compound	symmetry	system	method	remark	computed min. direct gap [eV]	expt.
monoclinic SnPtS$_{4}$	C2/m	-	rev-vdW-DF2	-	1.335	-
monoclinic InAlO$_{3}$	Cc	-	HSE06@PBE	-	3.922	-
tetragonal aluminum niobate	P$\bar{4}$2$_{1}$m	-	PBE	-	2.895	-
cubic Na$_{2}$Cd$_{3}$Te$_{4}$	P$\bar{4}$3m	-	PBE+D3(BJ)	-	1.101	-
cubic LaSnAlTiO$_{6}$	F$\bar{4}$3m	uniaxial ε_[001] = -3.6%, ε$_{⊥}$ = 0	PBE	-	1.834	-
Zn2SSe	P3m1	+1.5% biaxial strain in the (0001) plane	HSE06@PBE	-	2.544	-
wurtzite cadmium telluride	P6$_{3}$mc	biaxially strained by +3% in the (0001) plane	revPBE	-	0.493	CdTe (P63mc): band gap = 1.47 eV (film, UV-Vis absorption)
H2S	P42nm	-	HSE06@PBE	-	5.758	-
monoclinic GeSi$_{2}$N$_{4}$	P2$_{1}$/m	-0.8% [010] uniaxial strain	HSE06@PBE	-	5.404	-
tetragonal ordered Ba$_{0.5}$Sr$_{0.5}$HfO$_{3}$	P4/mmm	(001) plane strained biaxially by +1.5%, remaining dimensions unchanged	HSE06@PBE	-	5.631	-
Sc2LuAlO6	P-6m2	at 6 GPa	r2SCAN0	-	6.413	-
cubic tungsten hexachloride	Im$\bar{3}$m	-	GW (G0W0@PBE)	-	4.063	-
In2AsBr	P-6m2	-	HSE06@PBE	doubtful: the step to a band edge, which was taken from another method's bands, may not hold here	0.632	-
orthorhombic scandium tantalate	Cmmm	-	HSE06	-	3.767	-
tetragonal ordered Sr$_{0.5}$Ca$_{0.5}$SnO$_{3}$	I$\bar{4}$2m	-	HSE06	-	3.319	-
cubic cesium tin bromide	-	-	LDA	-	0.366	-
calcite-type gallium borate	-	-	LDA+U	-	4.097	-
trigonal ScYAl$_{2}$O$_{6}$	P$\bar{3}$m1	biaxially strained by -0.8% in the (11$\bar{2}$0) plane	PBEsol	-	4.235	-
monoclinic ordered Sn$_{0.25}$Si$_{0.5}$Ge$_{0.25}$Se$_{2}$	P2	-	HSEsol	-	2.167	-
monoclinic ordered Sn$_{0.25}$Ge$_{0.75}$Te	Cm	-	PBE0	-	1.437	-
trigonal MoSTe	P$\bar{3}$m1	-	r2SCAN+rVV10	doubtful: the gap is so narrow that the bands may be crossed or inverted	1.469	-
2H-zinc sulfide	-	-	HSE06	-	3.538	band gap = 3.91 eV (2H, 2 K, gap at Gamma)
SrPbHf2O6	Amm2	on the lattice of CaPbHf2O6	PBEsol	-	3.497	-
columbite titanium dioxide	-	+1.6% [001] uniaxial strain	HSE06	-	4.062	unstrained TiO2 (anatase, I41/amd): smallest direct gap = 3.5 eV